formula & space group & system & experiment & theory & remark & result \\
\hline
Cr3Mo2WB6 & C2 & - & - & GGA-PBEsol & - & formation energy from the elements -0.52 eV per atom \\
Lu$_{4}$SnC$_{2}$Bi & No. 187 & - & - & HSE & - & mean density of states in a window of roughly ±0.2 eV centred on E$_{F}$ 0.265 states/eV per atom; polycrystalline shear modulus in the Voigt-Reuss-Hill approximation 55.47 GPa; aggregate Young's modulus Y (VRH) 138.1 GPa; elastic stiffness c11 168.2 GPa; elastic stiffness c12 53.67 GPa; elastic stiffness c13 48.89 GPa \\
WC-type NbN & - & - & - & mBEEF & - & mean density of states in a window of roughly ±0.2 eV centred on E$_{F}$ 0.100 states/eV per atom \\
ScCrCu$_{2}$O$_{4}$ & No. 12 & - & - & GGA-PBEsol & - & density 5.150 g/cm³; mean nearest-neighbour distance 1.874 Å; unit-cell edge length a 5.327 Å; b 3.091 Å; cell parameter along the c axis 11.28 Å; lattice angle β of the conventional cell 90.10 ° \\
Zn$_{2}$HgMgSe$_{4}$ & No. 156 & using the MgHgZn$_{2}$S$_{4}$ cell parameters & - & LDA & - & calculated minimum direct energy gap 0.703 eV \\
Li$_{4}$RbCsCl$_{6}$ & No. 12 & - & - & r²SCAN & - & calculated band gap 6.01 eV \\
SnSi$_{2}$Ge$_{3}$ & No. 156 & - & - & r²SCAN & - & volume 23.6 Å3/atom \\
InAlHgSe$_{4}$ & No. 82 & - & - & LDA & - & calculated band gap 0.81 eV \\
beta-BeO & - & under an applied pressure of 2.5 GPa & BeO (bromellite, P63mc) at ambient pressure: highest zone-centre phonon 1097 cm⁻¹ (Raman) & r²SCAN & without LO-TO splitting & highest Γ-point phonon frequency 998 1/cm \\
HgCdSe$_{2}$ & No. 8 & ε$_{biax}$ = +1.5% in the (001) plane, all other strains zero & - & HSE & - & calculated band gap 0.59 eV \\
GaLu$_{3}$C$_{2}$F$_{4}$ & No. 8 & - & - & r²SCAN & without LO-TO splitting & highest Γ-point phonon frequency 688 1/cm \\
PbMg4SeTe4 & I4/mmm & - & - & PET-MAD-S 1.6 (machine-learned potential) & - & polycrystalline shear modulus in the Voigt-Reuss-Hill approximation 30.16 GPa; aggregate Young's modulus Y (VRH) 74.30 GPa; elastic stiffness c11 85.34 GPa; elastic stiffness c12 32.48 GPa; elastic stiffness c13 22.48 GPa; elastic stiffness c33 90.22 GPa \\
Y$_{2}$Ge$_{2}$O$_{7}$ & No. 12 & - & - & PBEsol+SOC & - & softest optical mode frequency at q = 0 (negative if unstable) -28.93 1/cm \\
LuSr$_{2}$PO$_{6}$ & No. 225 & R-3 starting geometry & - & GGA-PBEsol & - & volume 11.6 Å3/atom \\
BiY$_{6}$O$_{12}$ & No. 148 & uniaxial [0001] strain of -1.6% & - & HISS & - & calculated band gap 0.00 eV \\
ZnSc2Au & Fm-3m & - & - & r²SCAN & - & density 7.717 g/cm³; mean nearest-neighbour distance 2.909 Å; unit-cell edge length a 6.718 Å; average nearest-neighbor distance at the 8-coordinate Zn site 2.909 Å \\
tetragonal HfSrO$_{3}$ & No. 140 & - & HfSrO3 (Pnma): static permittivity 19 (approximate value) & GGA-PBEsol & doubtful: two programs disagree under PBEsol & static ε$_{r}$ 39.5 \\
cubic antiperovskite Ca$_{3}$GeO & No. 221 & - & volume 21.14 Å³/atom (diffraction) & SOGGA11 & - & volume 22.5 Å3/atom \\
SnSi & F-43m & - & - & GGA-PBEsol & - & largest normal-mode wavenumber at the simulation cell's Brillouin-zone center 343.4 1/cm; ΔH$_{mix}$ from the Fd-3m end members Si and Sn 141.1 meV/atom \\
δ-WN & - & - & WN (phase not stated): Young's modulus 390 GPa (single crystal) & PET-OMAD-S (machine-learned potential) & - & polycrystalline shear modulus in the Voigt-Reuss-Hill approximation 116.8 GPa; aggregate Young's modulus Y (VRH) 316.3 GPa; elastic stiffness c11 554.3 GPa; elastic stiffness c12 214.3 GPa; elastic stiffness c13 286.3 GPa; elastic stiffness c33 571.2 GPa \\
Ga3AlBAs5 & Imm2 & - & - & PET-OMAD-S (machine-learned potential) & without LO-TO splitting & highest Γ-point phonon frequency 562 1/cm \\
W2MoB2 & P4/mbm & - & - & HSE & - & softest optical mode frequency at q = 0 (negative if unstable) 102.9 1/cm \\
Ru$_{2}$TbB$_{2}$ & No. 139 & - & - & GGA-PBEsol & - & net magnetization 1.23 μB/atom \\
CuAu$_{5}$ & No. 123 & - & - & r²SCAN & without LO-TO splitting & highest Γ-point phonon frequency 190 1/cm \\
In$_{3}$Ba$_{3}$Ge$_{2}$SbO$_{14}$ & No. 150 & - & - & HSE06+BSE & - & index of refraction at 589 nm (excitons included) 1.956 \\
ZnHgMg$_{2}$Te$_{4}$ & No. 115 & - & - & r²SCAN & - & volume 32.9 Å3/atom \\
ZnPb$_{3}$Se$_{2}$Te$_{2}$ & No. 160 & - & - & r²SCAN & without LO-TO splitting & highest Γ-point phonon frequency 152 1/cm \\
Sn$_{2}$CuAu$_{2}$Ni & No. 71 & under an applied pressure of 4 GPa & - & HSE & - & mean density of states in a window of roughly ±0.2 eV centred on E$_{F}$ 0.302 states/eV per atom \\
Ga$_{3}$InP$_{2}$Sb$_{2}$ & No. 38 & - & - & HSE & without LO-TO splitting & highest Γ-point phonon frequency 327 1/cm \\
Zn$_{2}$LiNi$_{2}$Ca & No. 164 & - & - & MACE-MPA-0 (machine-learned potential) & - & compression modulus 52 GPa \\
Bi$_{2}$Mn$_{2}$Ba & No. 164 & - & - & WC & not the ground state & calculated band gap 0.00 eV \\
NaHg2GaS4 & I-42m & - & - & PET-OMat-S (machine-learned potential) & without LO-TO splitting & highest Γ-point phonon frequency 324 1/cm \\